Calculated properties

ordered Mg₀.₅Cd₀.₅Sc₄Zr (space group #139), (110) plane strained biaxially by -0.8% by r²SCAN+D3(BJ) -> volume per atom 23 Å^3/atom
ordered W₀.₅Mo₀.₅Si₁.₇₅Ge₀.₂₅ (space group #107) by GGA-PBEsol -> volume per atom 14 Å^3/atom
Ni2In3 (space group P-3m1) by GGA-PBEsol -> min. optical phonon freq. at Γ (imag. as negative) 111.2 cm-1, basal-plane resistivity due to electron-phonon scattering at 300 K 6.366 uOhm cm, ρ_ph(300 K) along c 9.449 uOhm cm, total EPC strength λ 0.158, electron MFP at 300 K 21.06 nm
ordered BaAgBiSe₂.₅S₀.₅ (space group #6) by MACE-MPA-0+D3(BJ) (machine-learned potential) -> G_H 19.56 GPa, E_Hill 50.80 GPa, highest zone-center phonon frequency of the computed cell 206.4 cm-1, enthalpy of mixing ΔH_mix from the P21/m end members BaAgBiSe₃ and BaAgBiS₃ 3.139 meV/atom, VRH Poisson's ratio 0.299, longitudinal acoustic velocity (polycrystalline average) 3.215 km s⁻¹
TiOsTl2 (space group F-43m) by r²SCAN -> electronic density of states near the Fermi level (within about 0.2 eV) 0.718 states/eV per atom, average Fermi velocity 2.960 10⁵ m/s
ordered Sc₁.₅Ga₀.₅YN₃ (space group #156) by GGA-PBEsol -> formation energy from the elements -1.5 eV/atom
wurtsalt ZnZrN2 (space group P3m1), at 10 GPa by r²SCAN -> a 3.233 Å, c lattice constant 5.192 Å, crystal density 6.524 g/cc, average nearest-neighbour interatomic distance 2.003 Å, minimum first-shell coordination distance d_min of N 1.903 Å, longest N–neighbour distance in the first coordination sphere 2.304 Å
ordered Sr₀.₅Ca₀.₅LaPt₄ (space group #12) by GGA-PBEsol -> incompressibility 106 GPa
La₂TaVO₈ (space group #119) by r²SCAN0 (remark: doubtful: it includes the strain energy of another functional's geometry) -> enthalpy of mixing ΔH_mix from the I41/amd end members LaVO₄ and LaTaO₄ 2.315 meV/atom
La₂Pd₂Si (space group #71) by PET-OMAD-S (machine-learned potential) -> incompressibility 93 GPa
ordered Sn₀.₂Ge₀.₈ (space group #160) by r²SCAN -> a 4.148 Å, c lattice constant 50.83 Å, crystal density 5.384 g/cc, average nearest-neighbour interatomic distance 2.505 Å, minimum first-shell coordination distance d_min of Sn 2.585 Å, longest Sn–neighbour distance in the first coordination sphere 2.654 Å
ordered Mg₀.₅Cd₀.₅S₀.₂₅Se₀.₇₅ (space group #156), (112̄0) plane strained biaxially by -1% by GGA-PBEsol -> energy relative to the unstrained structure 1.082 meV/atom, mean in-plane stress σ_∥ (positive = tensile) -0.651 GPa
Li₂CdSnBr₆ (space group #146), biaxially strained by +1.5% in the (101̄0) plane, cell otherwise fixed by GGA-PBEsol (remark: without LO-TO splitting) -> top zone-centre optical mode 226 cm-1
IrGe₂ (space group #58) by LDA -> volume per atom 17 Å^3/atom
L12 TiCo₃, biaxially strained by -3.6% in the (111) plane, cell otherwise fixed by LDA -> electronic density of states near the Fermi level (within about 0.2 eV) 1.174 states/eV per atom, average Fermi velocity 2.687 10⁵ m/s, largest local magnetic moment (spin contribution) 0.000 μ_B, energy relative to the unstrained structure 62.94 meV/atom, mean in-plane stress σ_∥ (positive = tensile) -28.95 GPa
InGa2As2Sb (space group P3m1) by WC -> formation energy from the elements -0.1 eV/atom
CGe2Si5 (space group P3m1) by r²SCAN -> crystal density 3.348 g/cc, average nearest-neighbour interatomic distance 2.226 Å, a 3.713 Å, c lattice constant 12.37 Å, mean distance between the carbon site and the 4 closest atoms 2.174 Å
ordered Hg₀.₂Zn₀.₈S (space group #82), (001) plane strained biaxially by +0.8% by Stillinger-Weber (force field) -> volume per atom 21 Å^3/atom
LuScN₂ (space group #65) by GGA-PBEsol -> formation energy from the elements -2.0 eV/atom
ordered Ge₀.₁₂₅Si₀.₈₇₅ (space group #8), (001) plane strained biaxially by -1.6% by evGW0@r²SCAN -> calculated band gap 1.0 eV
Cs₃Rb₃Cl₂Br₄ (space group #5) by GGA-PBEsol -> incompressibility 14 GPa
magnesium orthostannate (space group #55) by r²SCAN+D3(BJ) -> static ε_r 10 [measured: Mg2SnO4 (alloy, Fd-3m): static permittivity = 7.6 (microwave cavity)]
BN (space group Fmm2), +1.5% shear strain between [100] and [010] by vdW-DF3-opt2 -> calculated direct band gap 4.521 eV [measured: BN (hexagonal (layered), P63/mmc): smallest direct gap = 6.42 eV (film, 300 K, photocurrent excitation spectroscopy)]
Al₄NPAs₂ (space group #82) by r²SCAN -> electron effective mass 0.24 m_0